First-principles data

GLLB-SC gives Ga2PAs in P3m1 a theoretical band gap of 1.59 eV. Experimentally, Ga2PAs (alloy, F-43m) has a band gap of 2.0 eV (300 K).
WC gives Li6S3Sb2Se3 in P1, no. 1 (remark: doubtful: it includes the strain energy of another functional's geometry) a formation energy of -0.89 eV/atom.
DFT-PBEsol predicts that CdO6Sr5 in Pmmm, no. 47 has a lattice constant a of 3.582 Å, a lattice constant b of 5.085 Å and a lattice constant c of 10.68 Å.
DFT (LDA) predicts that the (10-10) surface of wurtzite GaAs in P63mc (7.0 Å film) has an ionization potential of 5.15 eV. Measurements on GaAs (F-43m) find an ionisation energy of 5.47 eV (vacuum-cleaved surface).
RPBE gives MoN2Ta in P3m1, no. 156 a density of states within about 0.4 eV of the Fermi level of 0.370 states/eV per atom.
DFT (LDA) gives a sheet of SSeZr in P3m1, no. 156 (3-layer) (remark: doubtful) an ionization potential of 5.78 eV.
DFT-PBE gives a neutral Cr vacancy in Nb2CrB2 in P4/mbm (30-atom cell, from the pure elements) a formation energy of 2.17 eV.
DFT-PBEsol gives a neutral O vacancy (next to 3 In) in In2GaAlO6 in P1 (30-atom cell, from the pure elements) a formation energy of 2.62 eV.